Computed values

TiCo2Ni [I-4m2, #119]
functional: DFT (PBEsol)
cell volume per atom: 11.3 Å^3/atom

Ga2Al2P3Sb [R3m, #160]
functional: PET-MAD-S 1.6 (machine-learned potential)
cell volume per atom: 22.4 Å^3/atom

Mn3B [Pnma, #62]
functional: MACE-MPA-0 (machine-learned potential)
cell volume per atom: 9.6 Å^3/atom

MnTiF6 [P-1, #2], (010) in-plane biaxial strain of -3%
functional: r2SCAN meta-GGA
cell volume per atom: 12.8 Å^3/atom

TiPdGe [Pnma, #62]
functional: DFT (PBEsol)
cell volume per atom: 15.2 Å^3/atom
measured: TiPdGe (P-62m): volume = 15.52 Å³/atom (293 K, diffraction)

Cd3SbBr3 [Pm-3m, #221]
functional: N12
cell volume per atom: 28.2 Å^3/atom

KNaTa2O6 [Amm2, #38], at 5 gigapascals
functional: PET-OMat-S (machine-learned potential)
cell volume per atom: 12.5 Å^3/atom

CuCa2GaTe4 [I-42m]
functional: MACE-MPA-0 (machine-learned potential)
cell volume per atom: 36.4 Å^3/atom

tetragonal W5Si3, at 3 gigapascals
functional: HSE06 hybrid DFT
cell volume per atom: 14.1 Å^3/atom

Be4FeGe [F-43m, #216]
functional: BEEF-vdW
cell volume per atom: 9.0 Å^3/atom

NaGaCr2O8 [C2/m]
functional: DFT (PBEsol)
cell volume per atom: 13.3 Å^3/atom

Ir3PdCu2 [P4mm, #99]
functional: DFT (PBEsol)
cell volume per atom: 13.3 Å^3/atom

Rh6PdCu [C2/m, #12], C2/m atomic arrangement with 83% mixed pairs
functional: PET-OMAD-S (machine-learned potential)
cell volume per atom: 13.4 Å^3/atom

MgLa2Co2 [Cmmm], -2.4% uniaxial strain along [001]
functional: DFT (PBEsol)
cell volume per atom: 22.6 Å^3/atom

SrMg3SnN4 [Cm]
functional: MS-PBEl
cell volume per atom: 14.4 Å^3/atom

Cd2BeS2Se [Imm2]
functional: DFT (PBEsol)
cell volume per atom: 21.7 Å^3/atom

Sn4PbTe5 [I4/m, #87]
functional: PET-OMAD-S (machine-learned potential)
cell volume per atom: 31.5 Å^3/atom

Pb5S2SeTe2 [I4mm], +2.4% biaxial strain in the (110) plane
functional: LAK
cell volume per atom: 34.9 Å^3/atom

Ge5SiC4 [Cm]
functional: PET-MAD-S 1.6 (machine-learned potential)
cell volume per atom: 14.0 Å^3/atom

C8H4N2S2 [P2_1/c, #14], at 2 gigapascals
functional: r2SCAN+D3(BJ)
cell volume per atom: 10.4 Å^3/atom
measured: C8H4N2S2 (P21/c) at ambient pressure: volume = 11.69 Å³/atom (153 K, diffraction)

AuCoO2 [P6_3/mmc, #194], [0001] axis strained uniaxially by -2.25%
functional: r2SCAN meta-GGA
cell volume per atom: 10.9 Å^3/atom

Mg2TeO5 [Cmcm, #63]
functional: r2SCAN meta-GGA
cell volume per atom: 12.1 Å^3/atom

MgSc2S4 thiospinel, [001] axis strained uniaxially by +3%
functional: DFT (PBEsol)
cell volume per atom: 21.3 Å^3/atom
measured: unstrained MgSc2S4 (Fd-3m): volume = 21.43 Å³/atom (diffraction)

CsGeSbCl6 [P312, #149]
functional: r2SCAN meta-GGA
cell volume per atom: 35.8 Å^3/atom

PbTaNO2 [P4/mmm]
functional: CHGNet 0.3.0 (machine-learned potential)
cell volume per atom: 13.6 Å^3/atom

W3S2Se2Te2 [P3m1, #156], P3m1 atomic arrangement with 4% mixed pairs
functional: r2SCAN+D3(BJ)
cell volume per atom: 21.8 Å^3/atom

Ni4TiSi3 [Cmm2]
functional: HSE06 hybrid DFT
cell volume per atom: 11.7 Å^3/atom

Nb3S5Se [P3m1, #156]
functional: rev-vdW-DF2
cell volume per atom: 19.6 Å^3/atom

Mg5RhCu [P4/mmm, #123]
functional: PET-OMAD-S (machine-learned potential)
cell volume per atom: 18.7 Å^3/atom

Co2PdSi2 [P4/mbm, #127], (100) in-plane biaxial strain of +1.2%
functional: MACE-MPA-0 (machine-learned potential)
cell volume per atom: 11.8 Å^3/atom

CoN [F-43m, #216], (110) in-plane biaxial strain of -1%
functional: DFT (PBEsol)
cell volume per atom: 9.3 Å^3/atom

Si6C5Sn [P3m1, #156], at 1 gigapascals
functional: GFN1-xTB (tight binding)
cell volume per atom: 13.5 Å^3/atom